{"formula": "PrPa2O6", "sg": "Immm", "xc": "r2SCAN", "average volume per atom [Å3/atom]": 14}
{"formula": "Ni2MnGe", "sg": "I4/mmm", "xc": "r2SCAN", "density [g/cm3]": 8.43, "energy above the convex hull of competing phases [meV atom⁻¹]": 18, "cohesion energy [eV/atom]": 4.40, "DOS at EF [per eV per atom]": 0.38}
{"formula": "Sr-Ga compound SrGa5", "sg": "No. 191", "case": "(10-11) surface plane", "xc": "r2SCAN+rVV10", "vacuum work function [eV]": 4.0}
{"formula": "inverse Heusler Fe2CoGa", "case": "neutral iron-site vacancy, Fe-rich", "xc": "r2SCAN", "defect formation enthalpy ΔHf [eV]": 0.2}
{"formula": "lutetium platinum aluminum germanide (Lu3PtAl3Ge2)", "sg": "No. 189", "xc": "r2SCAN", "G-modulus [GPa]": 66, "elastic modulus [GPa]": 165}
{"formula": "TiNb3C4", "sg": "Cmmm", "case": "dilute O solute", "xc": "r2SCAN", "ΔH_sol(O on C site) [eV]": -3.40, "C-site substitutional solution enthalpy of O at solute saturation [eV]": 0.53, "misfit volume of substitutional oxygen on the carbon sublattice [Å^3]": 0.8}
{"formula": "barium zirconium nitride (BaZrN2)", "sg": "No. 129", "xc": "HSE06", "theoretical bandgap [eV]": 2.1, "expt.": "band gap 1.97 eV (polycrystal, optical absorption edge)"}
{"formula": "Ca-Tl-Bi compound CaTl2Bi", "sg": "No. 123", "xc": "r2SCAN+rVV10", "average volume per atom [Å3/atom]": 29}
{"formula": "magnesium zirconium carbide (MgZr4C3)", "sg": "No. 166", "xc": "r2SCAN", "formation energy per atom [eV/atom]": -0.8}
{"formula": "praseodymium zirconium oxide (Pr2Zr2O7)", "sg": "No. 227", "xc": "HSE06 (on a learned potential's structures, which DFT didn't relax again where its forces were small, with any size correction from that potential's own relaxations, and in HSE06's lattice)", "HSE06 migration barrier of interstitial Cu along the lowest-energy path [eV]": 1.181}
{"formula": "calcium iron oxide (CaFe2O4)", "sg": "No. 62", "case": "(410) surface plane", "xc": "r2SCAN+U+rVV10", "surface energy γ [J m-2]": 1.5}
{"formula": "silver bismuth fluoride (AgBi2F12)", "sg": "No. 2", "case": "(101) surface plane", "xc": "r2SCAN+D4", "surface energy γ [J m-2]": 0.2}
{"formula": "lanthanum gold zinc phosphide (LaAuZnP2)", "sg": "No. 156", "xc": "r2SCAN", "theoretical bandgap [eV]": 0.1}
{"formula": "Al(IO3)3", "sg": "P63", "xc": "the study of doping limits (r2SCAN, against HSE06's band edges)", "E_CBM − E_pin for n-type doping [eV]": 1.42, "p-type pinning energy relative to the VBM [eV]": 1.77}
{"formula": "indium tin telluride (In2SnTe)", "sg": "No. 122", "case": "indium-site nickel", "xc": "r2SCAN+rVV10, against HSE06's band edges", "acceptor level above the VBM [eV]": 0.30, "ionisation energy of the defect's deepest level with respect to the closer band edge [eV]": 0.04}
{"formula": "double perovskite La2ZnTiO6", "xc": "HSE06", "theoretical bandgap [eV]": 4.7, "expt.": "band gap 3.9 eV (powder, diffuse reflectance)"}
{"formula": "Rh2NiSn", "sg": "Fm-3m", "case": "(110) surface", "xc": "r2SCAN", "adsorption energy E_ads of O at the r2SCAN level [eV]": 0.63, "adsorption energy E_ads of C at the r2SCAN level [eV]": 1.90, "E_ads(C) − E_ads(O) (r2SCAN) [eV]": 1.27}
{"formula": "scandium iron silicide (Sc2FeSi2)", "sg": "No. 12", "xc": "r2SCAN", "incompressibility [GPa]": 110}
{"formula": "ordered Mg0.4Zn0.6Se0.2S0.8", "sg": "No. 119", "xc": "r2SCAN", "net magnetic moment μ [μB per atom]": 0.0}
{"formula": "niobium vanadium carbide (Nb2VC2)", "sg": "No. 166", "case": "(01-18) surface plane", "xc": "r2SCAN", "vacuum work function [eV]": 3.7}
{"formula": "Ga2Si2O7", "sg": "No. 14", "xc": "HSE06", "theoretical bandgap [eV]": 5.8}
{"formula": "zirconium aluminum carbide (Zr4AlC3)", "sg": "No. 194", "case": "single fluorine impurity atom", "xc": "r2SCAN", "ΔH_sol(F on C site) [eV]": -3.89, "C-site substitutional solution enthalpy of F at solute saturation [eV]": 1.08, "misfit volume of substitutional fluorine on the carbon sublattice [Å^3]": 0.1}
{"formula": "Bi24RuTe23Se24", "sg": "No. 8", "xc": "r2SCAN+rVV10", "average volume per atom [Å3/atom]": 32}
{"formula": "lead zirconium titanium oxide (Pb3Zr2TiO9)", "sg": "No. 156", "xc": "r2SCAN", "average volume per atom [Å3/atom]": 14}
{"formula": "ordered In1.5Al0.5O3", "sg": "No. 148", "xc": "HSE06 with spin-orbit coupling where it matters, at 300 K", "density of states effective mass for electrons mde with the HSE06 hybrid functional [m0]": 0.26}
{"formula": "calcium copper zinc phosphide (Ca2CuZn2P3)", "sg": "No. 194", "xc": "r2SCAN", "formation energy per atom [eV/atom]": -0.9}
{"formula": "Ti-W-Pd compound Ti2WPd", "sg": "No. 123", "case": "oxygen interstitial", "xc": "r2SCAN", "binding energy of a single interstitial O atom [eV]": 3.06, "ΔV_rel(O_i) [Å^3]": 7.7, "change in total magnetization of the cell upon insertion of one O atom [μ_B]": 0.00}
{"formula": "LuTiO3Br", "sg": "No. 12", "xc": "HSE06", "formation energy per atom [eV/atom]": -3.1}
{"formula": "Zn2SiO4", "sg": "R-3", "xc": "a fit to the RPA's screening (on r2SCAN's bands)", "inverse screening length μ [Å⁻¹]": 1.36}
{"formula": "Mg2TeO5", "sg": "No. 63", "xc": "r2SCAN", "average volume per atom [Å3/atom]": 12}
{"formula": "cadmium beryllium telluride (Cd4BeTe5)", "sg": "No. 82", "xc": "r2SCANh", "theoretical bandgap [eV]": 2.1}
{"formula": "Mg-Ag-Cd compound Mg2Ag5Cd", "sg": "No. 123", "xc": "r2SCAN+rVV10", "formation energy per atom [eV/atom]": -0.1}